Computed values

ordered W₀.₅Mo₀.₅STe in P3m1; rev-vdW-DF2; unit-cell parameter a 3.348 Å; length of lattice vector c 13.28 Å; mass density 7.718 g/cm³; mean nearest-neighbour distance 2.532 Å; minimum distance from Mo to its nearest neighbors 2.434 Å; distance from molybdenum to the furthest atom in its first coordination sphere 2.718 Å
Ag1 Bi1 Cl4, freestanding sheet; HSE; electron affinity (EA) 4.26 eV
Sn3GeO8 in P2/m; PBE+D3(BJ); volume per atom 13.1 A^3/atom
Pt1 Se4 Sn1, freestanding sheet, ε_biax = +1% in plane; r²SCAN; strain-induced change in total energy 2.133 meV/atom; mean in-plane stress (σxx + σyy)/2 (negative in compression) 0.910 N/m
Ge1 Te1 in Pnma; GGA-PBE; volume per atom 29.0 A^3/atom; vs lab value: Ge1 Te1 (Fm-3m): volume 27.16 Å³/atom (diffraction)
Cu1 Ni2 Sn1 in P3m1; MACE-MPA-0 (machine-learned potential); elastic stiffness constant C11 234.6 GPa; elastic stiffness constant C12 121.7 GPa; elastic stiffness constant C13 87.46 GPa; elastic stiffness constant C33 263.0 GPa; elastic stiffness constant C44 24.51 GPa
Ge2 Sb1 Sc1 Te5 in P3m1, -1% uniaxial strain parallel to [11-20]; PBE0; theoretical band gap 1.22 eV
Mo1 Ti1 in Cmmm, +1% uniaxial strain parallel to [010]; LDA (remark: without LO-TO splitting); ω_max(Γ) 244 cm^-1
Cr1 O4 Sb1 in Cmcm; AM05 (remark: not the ground state; doubtful: it includes the strain energy of another functional's geometry); E_form -1.30 eV per atom
Al2AsSb in P-4m2; WC; CBM effective mass 0.09 m_0
Cu1 In1 P2 Se6, freestanding sheet; r²SCAN; electron affinity (EA) 4.27 eV
LiNbO3-type MgTiO₃ in R3c; GGA-PBE; elastic stiffness constant C33 249.2 GPa; elastic stiffness constant C44 63.49 GPa; Hill-averaged Poisson ratio 0.288; polycrystalline P-wave velocity 8.242 km/s; transverse acoustic velocity vT in polycrystalline form 4.496 km/s; θD^el 682.1 K; vs lab value: MgTiO3 (R-3): Debye temperature 687 K (from elastic constants, from the density and sound velocities measured by Liebermann); MgTiO3 (ilmenite structure, R-3): longitudinal speed of sound 8.38 km/s (polycrystal), transverse speed of sound 4.49 km/s (polycrystal)